[PBE] EuGe2-type calcium disilicide: density of states within about 0.4 eV of the Fermi level = 0.188 states/eV per atom
[r2SCAN] Pb2FeTaO6 (lead iron tantalate) (P4/mmm, #123) (remark: not the ground state): density of states within about 0.4 eV of the Fermi level = 0.081 states/eV per atom, spin polarisation near the Fermi level = -43.78 %, largest spin moment on one atom = 3.861 μB; vs experiment: Pb2FeTaO6 (alloy, R3m): ordered moment 3.08 μB (for Fe, 10 K, neutron powder diffraction)
[PBEsol] CaAl2CGe (P3m1), neutral Al vacancy (4-fold site), 30-atom cell: density of states within about 0.4 eV of the Fermi level = 0.178 states/eV per atom
[PW91] Ga2SbBi (R3m), Te substituting for Bi, 25% Te: density of states within about 0.4 eV of the Fermi level = 0.173 states/eV per atom
[r²SCAN+rVV10] ZrSeTe (P-6m2), Sb substituting for Se, 1 in 8: density of states within about 0.4 eV of the Fermi level = 0.333 states/eV per atom
[revPBE] Al3Co (Pm-3m, #221), gallium replacing aluminum, 1 of 24 replaced: density of states within about 0.4 eV of the Fermi level = 0.395 states/eV per atom
[PBE+D3(BJ)] Mo3TaS8 (Imm2, #44), antimony replacing sulfur (site 1 of 4), x_Sb = 12.5%: density of states within about 0.4 eV of the Fermi level = 0.433 states/eV per atom
[r2SCAN] TiHf3N4 (Pmmm, #47), tungsten replacing hafnium (site 1 of 2), 1 of 12 replaced: density of states within about 0.4 eV of the Fermi level = 0.327 states/eV per atom
[AM05] Ti2CN (R-3m), F substituting for N, 1 in 7: density of states within about 0.4 eV of the Fermi level = 0.321 states/eV per atom
[revPBE] LaB4C2 (Amm2, #38): density of states within about 0.4 eV of the Fermi level = 0.197 states/eV per atom
[PBE] WTaC (P3m1, #156), neutral tantalum vacancy, calculated in a cell of 27 atoms: density of states within about 0.4 eV of the Fermi level = 0.443 states/eV per atom
[MS2] Al4Hf2C5 (R-3m): density of states within about 0.4 eV of the Fermi level = 0.136 states/eV per atom
[PBEsol] AlTaTiC (P-3m1, #164), neutral tantalum vacancy, calculated in a cell of 32 atoms: density of states within about 0.4 eV of the Fermi level = 0.380 states/eV per atom
[PBEsol] Si4Ge3C (P-43m, #215): density of states within about 0.4 eV of the Fermi level = 0.111 states/eV per atom, shear modulus (Hill average) = 61.27 GPa, Young's modulus (Hill average) = 151.3 GPa, energy of mixing from SiGe and SiC in the F-43m structure = 274.9 meV/atom, Poisson's ratio (Hill average) = 0.234, Vickers hardness (empirical estimate) = 9.252 GPa
[PBEsol] WZrC2 (R-3m, #166), vanadium replacing zirconium, 1 of 7 replaced: density of states within about 0.4 eV of the Fermi level = 0.357 states/eV per atom
[PBEsol] WS3 (tungsten trisulfide) (Imma, #74): density of states within about 0.4 eV of the Fermi level = 0.522 states/eV per atom
[r²SCAN+rVV10] HfWN2 (P3), neutral W vacancy (6-fold site), 36-atom cell: density of states within about 0.4 eV of the Fermi level = 0.237 states/eV per atom
[PBEsol] Sn3Au3CuAg (Pm, #6), neutral gold vacancy (site 3 of 3), calculated in a cell of 32 atoms: density of states within about 0.4 eV of the Fermi level = 0.433 states/eV per atom
[TPSS] AuRu15 (Fmm2, #42): density of states within about 0.4 eV of the Fermi level = 0.897 states/eV per atom
[LDA] hexagonal iron selenide, (11-20)-oriented surface, 3.8 Å thick film: density of states within about 0.4 eV of the Fermi level = 1.603 states/eV per atom, spin polarisation near the Fermi level = -33.21 %, largest spin moment on one atom = 3.265 μB
[PBE] AgTl (Pm-3m, #221) (remark: doubtful): density of states within about 0.4 eV of the Fermi level = 0.343 states/eV per atom, energy of mixing from Tl and Ag in the Im-3m structure = 122.5 meV/atom
[LDA] NbTi6N7 (R-3m, #166), carbon replacing nitrogen (site 1 of 4), x_C = 14.3%: density of states within about 0.4 eV of the Fermi level = 0.422 states/eV per atom
[LDA] Ti2Ag (I4/mmm): density of states within about 0.4 eV of the Fermi level = 0.783 states/eV per atom
[r2SCAN] SnInAg6 (P4/mmm, #123), cadmium replacing indium, 1 of 4 replaced: density of states within about 0.4 eV of the Fermi level = 0.289 states/eV per atom
[PBEsol] WGeSi (Cm, #8), bismuth replacing germanium (next to 1 Ge, 4 Si and 5 W), x_Bi = 16.7%: density of states within about 0.4 eV of the Fermi level = 0.273 states/eV per atom
[PBE] Pd2LaScSb4 (P4mm, #99): density of states within about 0.4 eV of the Fermi level = 0.586 states/eV per atom
[r2SCAN] Nb2C (P-3m1), N substituting for C, 25% N: density of states within about 0.4 eV of the Fermi level = 0.396 states/eV per atom
[PBE] PtCoSi4 (R-3m, #166), neutral platinum self-interstitial, calculated in a cell of 24 atoms: density of states within about 0.4 eV of the Fermi level = 0.222 states/eV per atom
[PBE] Ti5TlSe8 (C2/m, #12), neutral thallium self-interstitial, calculated in a cell of 28 atoms: density of states within about 0.4 eV of the Fermi level = 0.669 states/eV per atom
[PW91] C15 V2Hf (Fd-3m, #227), titanium replacing vanadium, 1 of 16 replaced (remark: doubtful): density of states within about 0.4 eV of the Fermi level = 1.912 states/eV per atom
[PBEsol] rock-salt yttrium arsenide (Fm-3m, #225), germanium replacing arsenic, 1 of 16 replaced: density of states within about 0.4 eV of the Fermi level = 0.221 states/eV per atom
[PBE] ZrNbO4 (P-4m2) (remark: doubtful): density of states within about 0.4 eV of the Fermi level = 0.500 states/eV per atom